Calculated properties

compound  space group  system  experiment  method  remark  result
AuSbTe2  #65  -  -  AM05  doubtful  Fermi-surface average of vF 8.910 10⁵ m/s
Mn2Au4Ni3  #12  -  -  GGA-PBEsol  -  net magnetic moment μ 1.0 μ_B/atom
SrGaSiH  #156  -1.2% isotropic strain within the (10-10) plane  unstrained SrGaSiH (P3m1): volume = 19.00 Å³/atom (diffraction)  GGA-PBEsol  -  V/N 18 A^3/atom
ZrAl2  P6222  -  -  rev-vdW-DF2  -  density of states N(E) averaged over approximately EF ± 0.2 eV 1.211 states/eV per atom
Lu3Bi3Al2N  #42  keeping the Lu3Sc3Al2N lattice  -  HSE  -  calculated energy gap 0.0 eV
SrCoCuZn  #160  -  -  HSE  -  density of states N(E) averaged over approximately EF ± 0.2 eV 0.458 states/eV per atom; spin polarization around the Fermi energy -20.72 %; highest spin magnetic moment among all atomic sites 1.977 Bohr magnetons
Ba2ScBiN6  #123  under uniaxial strain of +1.6% in the [110] direction  -  HISS  -  calculated energy gap 0.0 eV
AgInSn  #12  -  -  WC  -  density of states N(E) averaged over approximately EF ± 0.2 eV 0.461 states/eV per atom
Zn2AlPN4  #82  -  -  GGA-PBEsol  -  B0 199 GPa
HfZrVSe6  #146  keeping the HfZrVS6 lattice  -  rVV10  -  density of states N(E) averaged over approximately EF ± 0.2 eV 0.475 states/eV per atom; spin polarization around the Fermi energy 76.06 %; highest spin magnetic moment among all atomic sites 1.202 Bohr magnetons
LaNi2AsN  #63  strained +4.5% in shear between [001] and [010]  -  LAK  -  density of states N(E) averaged over approximately EF ± 0.2 eV 0.648 states/eV per atom
InGa7Se7S  P3m1  +1% biaxial strain in the (0001) plane  -  MS2  -  calculated Eg (direct) 1.087 eV
CuInSn2O6  #146  under uniaxial strain of +1% in the [11-20] direction  -  MACE-MPA-0 (machine-learned potential)  -  V/N 13 A^3/atom
Zr2TiSe3Te3  #156  pressure: 1.5 GPa  -  rev-vdW-DF2  -  density of states N(E) averaged over approximately EF ± 0.2 eV 0.334 states/eV per atom
Pt5CdSi  #123  -  -  PET-OMat-S (machine-learned potential)  -  elastic stiffness coefficient c44 52.24 GPa; Voigt-Reuss-Hill Poisson ratio ν_VRH 0.371; longitudinal acoustic velocity (polycrystalline average) 3.958 km/s; polycrystalline transverse sound velocity 1.790 km/s; elastic Debye temperature θD 237.2 K
delafossite ScCuO2  #166  +4.5% isotropic strain within the (0001) plane  unstrained ScCuO2 (R-3m): volume = 12.75 Å³/atom (diffraction)  CHGNet 0.3.0 (machine-learned potential)  -  V/N 14 A^3/atom
Cu5Al4  I4/mmm  -3% uniaxial strain along [100]  -  mBEEF  -  density of states N(E) averaged over approximately EF ± 0.2 eV 0.297 states/eV per atom
H2Zn2O3  #164  -  -  rev-vdW-DF2  -  elastic stiffness coefficient c33 86.84 GPa; elastic stiffness coefficient c44 16.74 GPa; Voigt-Reuss-Hill Poisson ratio ν_VRH 0.311
V3GaC  #63  pressure: 3 GPa  -  GGA-PBEsol  -  reflectance at 589 nm 49.18 %; n at 589 nm 3.308; extinction coefficient at 589 nm 2.734; n at 193 nm 1.900; extinction coefficient at 193 nm 2.216
Ti2Ag2CoCuAl2  #115  -  -  GGA-PBEsol  -  formation energy -0.2 eV atom⁻¹
C6H2F4O2  #14  under biaxial strain of +3% in the (010) plane, other dimensions fixed  -  DD-RSH-CAM  -  calculated energy gap 6.7 eV
InB3P3As  #8  pressure: 4 GPa  -  GGA-PBEsol  -  density of states N(E) averaged over approximately EF ± 0.2 eV 0.076 states/eV per atom
FeCo4In5  P4/mmm  -  -  PET-OMat-S (machine-learned potential)  -  elastic stiffness coefficient c44 67.86 GPa; Voigt-Reuss-Hill Poisson ratio ν_VRH 0.336; longitudinal acoustic velocity (polycrystalline average) 4.065 km/s; polycrystalline transverse sound velocity 2.021 km/s; elastic Debye temperature θD 271.1 K
Sn2PSe2  #166  under uniaxial strain of -1.6% in the [11-20] direction  -  vdW-DF-cx  -  density of states N(E) averaged over approximately EF ± 0.2 eV 0.232 states/eV per atom
LiAgPb2S3  #8  -  -  HSE12s+SOC  -  calculated Eg (direct) 1.764 eV; orientationally averaged effective hole mass (harmonic average) 0.600 m₀
SiP2O6F2  #147  under biaxial strain of +1.5% in the (0001) plane, other dimensions fixed  -  LDA  -  electron effective mass 0.94 m₀
Ca5Bi2O2  #123  +3.6% isotropic strain within the (001) plane  -  SOGGA11  -  calculated Eg (direct) 1.187 eV
Sr4CaZn  #123  -  -  GGA-PBEsol  -  B0 16 GPa
Ca4Ir2RuPtN4  #69  -  -  PET-OMat-S (machine-learned potential)  without LO-TO splitting  highest optical phonon frequency at Γ 908 cm^-1
Sr3NiAs2O9  P-3m1  -  -  r²SCAN-L  doubtful: it includes the strain energy of another functional's geometry  formation energy -2.0 eV atom⁻¹
ordered HfGe0.5Si0.5O4  #82  +1.5% isotropic strain within the (001) plane  -  LDA  -  calculated energy gap 4.3 eV
NiIr2Cu3  #47  -  -  SevenNet-l3i5 (machine-learned potential)  -  lowest optical-branch frequency at the BZ center (negative for an imaginary mode) 32.70 cm^-1